Simulation summary

* CaHfNi2C2 (#115), -1% isotropic strain within the (001) plane: LDA a 3.493 Å, cell length c 6.598 Å, ρ_calc 7.426 g/cm^3, mean distance to the closest neighbouring atom 1.968 Å, shortest C nearest-neighbour distance 1.748 Å, largest C–ligand distance in the first coordination shell 1.748 Å
* ordered W0.5Mo0.5Se2 (#187), -1.2% isotropic strain within the (0001) plane: PBE+D3(BJ) a 3.240 Å, cell length c 12.82 Å, ρ_calc 8.486 g/cm^3, mean distance to the closest neighbouring atom 2.525 Å, shortest W nearest-neighbour distance 2.529 Å, largest W–ligand distance in the first coordination shell 2.529 Å
* hexagonal VB2, -0.8% [1-100] uniaxial strain: PET-OMat-S (machine-learned potential) strain energy per atom 0.961 meV per atom, applied uniaxial stress (σ > 0 for tension) -4.947 GPa
* ordered Cd0.5Zn0.5O (#156): HSE06 theoretical band-gap energy 1.44 eV
* CdZn5S6 (#156), under 1.5 GPa: PBEsol theoretical band-gap energy 1.62 eV
* InP (#186), same cell size and shape as InAs: HSE06 theoretical band-gap energy 0.61 eV [measured: InP (P63mc): band gap = 1.42 eV (nanostructure, 300 K, photoluminescence)]
* NbRu (P4/mmm), +1.2% uniaxial strain along [110]: PET-OMat-S (machine-learned potential) strain energy per atom 0.995 meV per atom, applied uniaxial stress (σ > 0 for tension) 1.638 GPa
* W4S5Se3 (Pm), Pm order with 45% unlike pairs: HSE06 theoretical band-gap energy 1.38 eV
* Ni6GaSn (#187), +2.4% isotropic strain within the (0001) plane: SevenNet-l3i5 (machine-learned potential) strain energy per atom 10.83 meV per atom, mean in-plane normal stress in the tension-positive convention 5.547 GPa
* ordered Sn0.2Ge0.8S0.8Se0.2 (#160): rev-vdW-DF2 a 3.879 Å, cell length c 49.96 Å, ρ_calc 4.717 g/cm^3, mean distance to the closest neighbouring atom 2.635 Å
* Au4NiAgSn6 (P3m1): PBEsol ρ_calc 10.78 g/cm^3, mean distance to the closest neighbouring atom 2.733 Å, a 4.242 Å, cell length c 16.48 Å, mean Ni-site bond distance (CN = 8) 2.645 Å
* β-RuTa: r²SCAN density of states within about 0.2 eV of the Fermi energy 1.455 states/eV per atom, mean Fermi velocity ⟨v_F⟩ 3.451 10⁵ m/s
* CsCl-type ScAg: r²SCAN ρ_calc 6.361 g/cm^3, mean distance to the closest neighbouring atom 2.959 Å, a 3.417 Å, mean Sc-site bond distance (CN = 8) 2.959 Å [measured: a = 3.412 Å (diffraction)]
* GaAlO3 (Pm-3m): MS2 volume per atom 9.5 Å3/atom
* FeCoNi (#44): LDA (remark: doubtful) density of states within about 0.2 eV of the Fermi energy 1.685 states/eV per atom, spin polarization near E_F -10.28 %
* ordered Sn0.5Ge0.125Si0.375 (#160): PET-OMat-S (machine-learned potential) (remark: without LO-TO splitting) highest Γ-point phonon frequency 433 cm-1